Simulation summary

Ba₆Mg₂₃ (space group Fm3̄m), (111) face by r2SCAN → specific surface energy 0.60 J/m2
BaMg₂Si₂O₇ (space group C2/c) by r²SCAN, harmonic → r2SCAN frequency of the lowest optical mode at Γ (negative values denote imaginary frequencies) 54 cm-1, ω_max(Γ) (r2SCAN, no LO-TO splitting) 1041 cm-1, lowest cell-doubling phonon frequency (r2SCAN, negative if imaginary) 32 cm-1, frequency of the leading phonon instability in r²SCAN (negative, 0 if no mode is unstable) 0 cm-1, phonon cutoff frequency from r2SCAN 1059 cm-1, mode-averaged phonon frequency ω_avg from the r2SCAN meta-GGA 448 cm-1
Ba₃V₂O₇ (space group I4/mmm) by r2SCAN → formation enthalpy -2.97 eV atom⁻¹
CsZnScS₃ (space group Cmcm) by DD-r²SCANH with spin-orbit coupling → calculated E_gap 3.79 eV
chalcopyrite magnesium silicon phosphide by r2SCAN → average volume per atom 20.8 A^3/atom; vs expt.: volume = 20.65 Å³/atom (diffraction)
YInSe3 (space group R3m) by r²SCAN+rVV10 → shear modulus of elasticity 19 GPa, elastic modulus (E) 47 GPa
orthorhombic zirconium molybdate, element: O, site: O4 by BSE on r²SCAN → BSE depth of the lowest-energy O K-edge XAS peak below the CBM 2.7 eV, O K-edge XLD 3.73 Mb
SmCuSb₂ (space group P4/nmm), (112) face by PBEsol → specific surface energy 0.88 J/m2